Calculated properties

ThHfN2 in R-3m
functional: DFT (r2SCAN)
theoretical energy band gap: 0.0 eV

tetragonal BCu4In3S16Si4 in P-4
functional: hybrid DFT (HSE06)
theoretical energy band gap: 3.0 eV

orthorhombic GdS3Sc in Pnma
functional: hybrid DFT (HSE06)
theoretical energy band gap: 1.1 eV
measured: band gap 2.1 eV (optical band gap)

ScZrNbSi3O12 in I41md
functional: r2SCAN0
theoretical energy band gap: 5.4 eV

rhombohedral IO3Tl in R3m
functional: hybrid DFT (HSE06)
theoretical energy band gap: 3.8 eV

spinel Al2CdO4
functional: hybrid DFT (HSE06)
theoretical energy band gap: 4.5 eV

monoclinic AcLaN2 in Cm
functional: hybrid DFT (HSE06)
theoretical energy band gap: 1.5 eV

LiScHf2S6 in P-31m
functional: hybrid DFT (HSE06)
theoretical energy band gap: 2.1 eV

NaLi4Mg4Zn5BeAl5Te20 in P1
functional: hybrid DFT (HSE06)
theoretical energy band gap: 2.8 eV

triclinic Al2As4KS10Tl in P1
functional: hybrid DFT (HSE06)
theoretical energy band gap: 2.6 eV

ScIn3S6 in R3
functional: hybrid DFT (HSE06)
theoretical energy band gap: 2.3 eV

tetragonal Nb4O9 in P4/m
functional: hybrid DFT (HSE06)
theoretical energy band gap: 1.1 eV

Na2Th8(CN2)5N8 in R-3m
functional: hybrid DFT (HSE06)
theoretical energy band gap: 2.9 eV

triclinic AgAlS4TeZn3 in P1
functional: hybrid DFT (HSE06)
theoretical energy band gap: 2.9 eV

monoclinic N2O3Si3 in Cc
functional: hybrid DFT (HSE06)
theoretical energy band gap: 6.6 eV

monoclinic O4SnW in C2/c
functional: hybrid DFT (HSE06)
theoretical energy band gap: 3.8 eV
measured: O4SnW (β, P213): optical gap 2.91 eV (powder, microcubes)